Task: estimate the r²SCAN+DMFT on the frontier bands at 600 K, paramagnetic result for α-AgF2 (bands: r2scan, kelvin: 600).
Answer: band gap in the paramagnetic state (frontier-band DMFT) 1.8 eV, persistent local magnetic moment along one axis in the paramagnetic state (frontier-band DMFT) 1 Bohr magnetons and instantaneous local magnetic moment along one axis from DMFT on the frontier bands 0.99 Bohr magnetons
Experiment gives AgF2 (alpha-AgF2, Pbca) a band gap of 2.2 eV (ceramic, spectroscopic ellipsometry).

Task: estimate the r²SCAN+DMFT on the frontier bands at 600 K, paramagnetic result for Rb2CrCl4 (space group Cmce) (bands: r2scan, kelvin: 600).
Answer: band gap in the paramagnetic state (frontier-band DMFT) 2.8 eV and persistent local magnetic moment along one axis in the paramagnetic state (frontier-band DMFT) 4 Bohr magnetons

Task: estimate the PBEsol+DMFT on the frontier bands at 600 K, paramagnetic result for perovskite LaTiO3 (space group Pnma) (kelvin: 600).
Answer: band gap in the paramagnetic state (frontier-band DMFT) 0.8 eV, persistent local magnetic moment along one axis in the paramagnetic state (frontier-band DMFT) 1 Bohr magnetons and instantaneous local magnetic moment along one axis from DMFT on the frontier bands 1 Bohr magnetons
Experimentally, LaTiO3 (orthorhombic perovskite, Pbnm, Pnma) has a band gap of 0.2 eV.

Task: estimate the PBEsol+DMFT on the frontier bands at 600 K, paramagnetic result for FeSeBr (space group Pmn21) (kelvin: 600).
Answer: band gap in the paramagnetic state (frontier-band DMFT) 2.2 eV, persistent local magnetic moment along one axis in the paramagnetic state (frontier-band DMFT) 4.9 Bohr magnetons and instantaneous local magnetic moment along one axis from DMFT on the frontier bands 4.88 Bohr magnetons

Q: What does PBEsol+DMFT on the frontier bands at 600 K, paramagnetic give for MnB2O4 (space group Pc) (kelvin: 600)?
A: The band gap in the paramagnetic state (frontier-band DMFT) is 6.4 eV, the persistent local magnetic moment along one axis in the paramagnetic state (frontier-band DMFT) is 5 Bohr magnetons and the instantaneous local magnetic moment along one axis from DMFT on the frontier bands is 5 Bohr magnetons.

Task: estimate the PBEsol+DMFT on the frontier bands at 600 K, paramagnetic result for LaCrSbO6 (space group C2) (bands: pbesol, kelvin: 600).
Answer: band gap in the paramagnetic state (frontier-band DMFT) 2.6 eV and persistent local magnetic moment along one axis in the paramagnetic state (frontier-band DMFT) 2 Bohr magnetons